First-principles data

Measurements on NbSi2 (P6222) find a volume of 14.60 Å³/atom (diffraction). Within DFT (PBE), C11b niobium disilicide is found to have a volume of 15 Å3/atom.
Within revPBE, GaBNP (P3m1, #156) is found to have a volume of 12 Å3/atom.
Measurements on AgAlSe2 (I-42d) find a volume of 23.83 Å³/atom (diffraction). chalcopyrite silver aluminum diselenide was studied in PET-MAD-S 1.6 (machine-learned potential), where its volume equals 25 Å3/atom.
SrPt3O4 (Pm-3n) was studied in MACE-MPA-0 (machine-learned potential), where its volume equals 13 Å3/atom.
Within PET-MAD-S 1.6 (machine-learned potential), TiHfGe2Si2 (F222, #22) is found to have a volume of 16 Å3/atom.
Within r2SCAN meta-GGA, YCu (Pm-3m, #221) is found to have a volume of 21 Å3/atom.
Within DFT-LDA, GeSi5 (C2/m, #12) is found to have a volume of 20 Å3/atom.
In experiments on LaPt2 (Fd-3m), the volume is 19.43 Å³/atom (diffraction). Within DFT (PBEsol), C15 LaPt2 (Fd-3m, #227) is found to have a volume of 19 Å3/atom.
HfSiC2 (P3m1) was studied in r2SCAN meta-GGA, where its volume equals 13 Å3/atom.
Within r2SCAN meta-GGA, InGaAl2O6 (P1) is found to have a volume of 11 Å3/atom.
As measured, NbO2 (I41/a) has a volume of 11.68 Å³/atom (diffraction). Within PBE+D3(BJ), niobium(IV) oxide (NbO2) (P63/mmc, #194) is found to have a volume of 12 Å3/atom.
Within SevenNet-0+D3(BJ) (machine-learned potential), CdHgTe2 (Cm) is found to have a volume of 35 Å3/atom.
Within PET-MAD-S 1.6+D3(BJ) (machine-learned potential), luzonite-type InGa3P4 (P-43m) is found to have a volume of 21 Å3/atom.
InGa2PAs2 (Imm2) was studied in PET-OMat-S (machine-learned potential), where its volume equals 25 Å3/atom.
Within DFT (PBE), Ag2CuSn (P21/m, #11) is found to have a volume of 18 Å3/atom.
Within r2SCAN meta-GGA, Sn2Si3Ge5 (C2, #5) is found to have a volume of 24 Å3/atom.
MnCoNi6 (P4/mmm) was studied in DFT (PBEsol), where its volume equals 11 Å3/atom.
L11 NiCu (R-3m) was studied in DFT (PBEsol), where its volume equals 11 Å3/atom.
CoAl3 (R-3m, #166) was studied in PET-OMat-S (machine-learned potential), where its volume equals 14 Å3/atom.
TaNbO5 (Cm, #8) was studied in PET-MAD-S 1.6+D3(BJ) (machine-learned potential), where its volume equals 14 Å3/atom.
Ru2GeSi (P21, #4) was studied in PET-MAD-S 1.6+D3(BJ) (machine-learned potential), where its volume equals 13 Å3/atom.
SnGeSb2Te3Se2 (Cm, #8) was studied in DFT (PBE), where its volume equals 32 Å3/atom.
BiSb3PO4Cl (Cm, #8) was studied in DFT (PBE), where its volume equals 18 Å3/atom.
AsSb3Se6 (Cm, #8) was studied in MACE-MPA-0+D3(BJ) (machine-learned potential), where its volume equals 25 Å3/atom.
Measurements on BAs (F-43m) find a volume of 13.63 Å³/atom (diffraction). Within MACE-MPA-0 (machine-learned potential), zinc-blende boron monoarsenide is found to have a volume of 14 Å3/atom.
InGaAl2P3As (Pmm2, #25) was studied in PET-OMat-S (machine-learned potential), where its volume equals 23 Å3/atom.
Within SevenNet-0 (machine-learned potential), Mg2SiGeAs4 (I-4, #82) is found to have a volume of 25 Å3/atom.
Within revPBE, Li2TaNbO6 (R3) is found to have a volume of 11 Å3/atom.
Within r2SCAN+D3(BJ), Bi2OS2 (P4/nmm, #129) is found to have a volume of 22 Å3/atom.
Experiment gives SbSeI (Pnma) a volume of 31.15 Å³/atom (diffraction). Within PBE+D3(BJ), antimony selenide iodide (SbSeI) (Pnma, #62) is found to have a volume of 31 Å3/atom.
When TiCu (P4/nmm) is measured, the volume is 14.22 Å³/atom (diffraction). B11 TiCu was studied in DFT (PBE), where its volume equals 14 Å3/atom.
Experimentally, SrS (Fm-3m) has a volume of 27.27 Å³/atom (diffraction). Within PET-OMAD-S+D3(BJ) (machine-learned potential), rock-salt SrS (Fm-3m) is found to have a volume of 26 Å3/atom.